DFT results

## cubic double perovskite Sr2AlNbO6
HSEsol results
theoretical band gap: 4.54 eV

## CaHN (I4mm, #107)
PBEsol+D3 results
theoretical band gap: 2.21 eV

## RuRh2Pt (I-4m2, #119), +1% uniaxial strain along [001]
r2SCAN+rVV10 results
N(E) within ~0.2 eV of E_F: 1.157 states/eV per atom
mean magnitude of the group velocity on the Fermi surface: 4.648 10⁵ m/s
total energy per atom referenced to zero strain: 1.342 meV/atom
tension-positive uniaxial stress: 3.311 GPa

## Ti5NbC3 (P31m, #157)
SevenNet-0 (machine-learned potential) results
Hill shear modulus: 62.09 GPa
VRH-averaged elastic modulus E: 162.1 GPa
highest Gamma-point phonon wavenumber of the calculated cell: 654.4 cm-1
ΔH_mix relative to Nb2C (P-3m1) and Ti2C (P-3m1): -11.58 meV/atom
Poisson's ratio (Voigt–Reuss–Hill average): 0.305
polycrystalline longitudinal sound velocity: 6.613 km/s

## Rb2SBr6 (Fm-3m, #225)
PBEsol results
bulk elastic modulus: 14 GPa

## Fe4Al3 (I4/mmm), +3% uniaxial strain along [001]
PET-OMat-S (machine-learned potential) results
remark: without LO-TO splitting
highest-frequency Γ mode without LO–TO splitting: 353 cm-1

## Cs2NaAlF6 (Fm-3m)
PBEsol results
E_f: -3.18 eV per atom

## SiS2 (Pnnm, #58)
PBEsol results
mean atomic volume: 16.6 Å3/atom
measured: SiS2 (I-42d): volume 21.34 Å³/atom (diffraction)